DFT results

| Formula | Space group | System | measured | Method | Remark | Result |
|---|---|---|---|---|---|---|
| Sn₂GeSiO₈ | Cmm2, orthorhombic | (010) surface plane, 9.6 Å film | - | DFT (PBEsol) | - | surface energy 1.1 J/m² |
| Al₈C₄S₃O | R3m, rhombohedral | - | - | MACE-MPA-0 (machine-learned potential) | - | bulk modulus 89 GPa |
| HfGe₂SiO₈ | Cmmm, orthorhombic | - | - | DFT (PBEsol) | - | energy of formation -2.4 eV per atom |
| Zn2GeS4 | I-42m | (101) surface, 4.7 Å film | - | DFT-LDA | - | surface energy 0.5 J/m² |
| TaZrC₂ | Pmm2, orthorhombic | neutral vacant C site (site 3 of 6), 24-atom cell, from the pure elements | - | DFT (PBEsol) | - | defect formation energy 0.9 eV |
| Pd₂Si | P6̄2m, hexagonal | (101̄0) surface plane, 11.1 Å film | - | DFT (PBEsol) | doubtful: it includes the strain energy of another functional's geometry | surface energy 1.9 J/m² |
| Ta2W | Fmmm | (100) surface, 8.1 Å film | - | DFT-LDA | doubtful: it includes the strain energy of another functional's geometry | surface energy 3.6 J/m² |
| AlB2-type CrB2 | P6/mmm | - | volume 7.82 Å³/atom (diffraction) | DFT (PBEsol) | - | volume 7 Å³ per atom |
| willemite-II Si₃N₄ | - | neutral Si-on-N antisite, 28-atom cell, N-rich | - | PET-OMat-S+D3(BJ) (machine-learned potential) | - | defect formation energy 9.6 eV |
| Ta₂CaO₆ | P4₂/mnm, tetragonal | (100) surface plane, 9.8 Å film | - | DFT (PBE) | - | electron affinity 4.6 eV |
| zinc blende AlP | - | Hg substitutional on Al, 1 in 27 | - | DFT-LDA | doubtful: it includes the strain energy of another functional's geometry | substitution energy 2.4 eV |
| AlBN2 | R3m | neutral B-on-Al antisite, 28-atom cell, from the pure elements | - | DFT (r2SCAN) | - | defect formation energy 0.3 eV |
| CsCl-type AgLi | - | - | - | r2SCAN+D3(BJ) | - | density of states within about 0.2 eV of the Fermi level 0.273 states/eV per atom |
| α-Al | - | (001) surface plane, 4.0 Å film | work function 4.41 eV (fcc, (001) face) | r2SCAN+D3(BJ) | doubtful: the result may have an error that comes from the set-up or the analysis | work function 4.4 eV |
| GaIn₃Se₃S | P3m1, trigonal | Si substitutional on Ga, 1 in 4 | - | PBE+D3(BJ) | doubtful | calculated widest gap near the Fermi level 0.225 eV |
| B20 CoSi | P213 | (001) surface, 8.8 Å film | CoSi (P213): work function 4.87 eV (polycrystal) | DFT (PBE) | - | work function 4.5 eV |